Computed values

* potassium monouranate(001) surface (space group #139), 6.6 Å thick layer: HSE12 computed energy gap 4.59 eV
* Ca2In2Bi3, (001) film, about 10 Å thick ({0001} on the underlying hexagonal axes), with Cd for the outermost In: r²SCAN computed energy gap 0.00 eV
* caesium silver bismuth iodide (space group #225): HSE06@PBE computed energy gap 1.44 eV
* RhCo<sub>2</sub>Ni(11-20) surface (space group #156), 6.4 Å thick layer: HSE computed energy gap 0.00 eV
* Sn<sub>2</sub>Te<sub>2</sub>Se (space group #166), sheet, layer count 1: HSE computed energy gap 0.00 eV
* WMoSSe3 (space group Pm): HSE06+D3 computed energy gap 1.48 eV
* HgGeSe(11-20) surface (space group #156), 7.9 Å thick layer: GGA-PBEsol computed energy gap 0.67 eV
* V<sub>2</sub>WSi<sub>2</sub>(100) surface (space group #127), 19.3 Å thick layer: DFT-LDA computed energy gap 0.00 eV
* Sc<sub>4</sub>TiAs<sub>5</sub>, (100) film, parent-cubic {310} orientation, with a thickness of about 8 Å: GGA-PBEsol computed energy gap 0.00 eV
* TaNbW2 (space group Fm-3m): MS1 computed energy gap 0.00 eV
* HgS (space group Pmn21), (100) surface, 9.6 Å film: HSE computed energy gap 1.01 eV; vs experimental value: bulk HgS (red HgS, P3121): band gap 2.1 eV
* TbNiAl2 (space group Cmcm), (001) surface, 3.4 Å film: GGA-PBEsol computed energy gap 0.00 eV
* monoclinic AgAlLiSe4Sr (space group C2): HSE computed energy gap 0.00 eV
* Mg<sub>6</sub>Pd<sub>2</sub>AlGa (space group #25): LAK computed energy gap 0.00 eV
* Ga2 Pd1 Sc4 Zn1, thin film exposing the (11-20) face, about 9 Å thick ({110} on the underlying cubic axes), with In for the outermost Ga: HSE computed energy gap 0.00 eV
* silver aluminum oxide(10-10) surface (space group #194), 10.0 Å thick layer: HISS computed energy gap 3.23 eV; vs experimental value: bulk AgAlO2 (orthorhombic β, Pna21): band gap 2.95 eV
* ScNbCo<sub>2</sub>Sb<sub>2</sub>(100) surface (space group #31), 10.5 Å thick layer: PBEsol+DMFT computed energy gap 0.00 eV
* Zr<sub>2</sub>Ni<sub>4</sub>ZnAl (space group #164): MS-B86bl computed energy gap 0.00 eV
* SrNbO<sub>3</sub>(11-20) surface (space group #167), 8.5 Å thick layer: HSE computed energy gap 0.00 eV
* Y2NiIn (space group P4/mmm), (110) surface, 9.6 Å film: GGA-PBEsol computed energy gap 0.00 eV
* FePt<sub>8</sub>, (100) film, ≈8-Å-thick layer, film plane {110} in the underlying cubic frame, outermost Pt exchanged for Cu: GGA-PBEsol computed energy gap 0.00 eV
* NaAsS<sub>2</sub> (space group #15): HSE computed energy gap 2.17 eV; vs experimental value: NaAsS2 (P21/c): band gap 2.23 eV
* Hf<sub>5</sub>Zr<sub>7</sub>Fe<sub>2</sub>Ni<sub>2</sub> (space group #5): SOGGA computed energy gap 0.00 eV
* MgYPd<sub>4</sub>Sn<sub>2</sub>(10-10) surface (space group #166), 4.0 Å thick layer: GGA-PBEsol computed energy gap 0.00 eV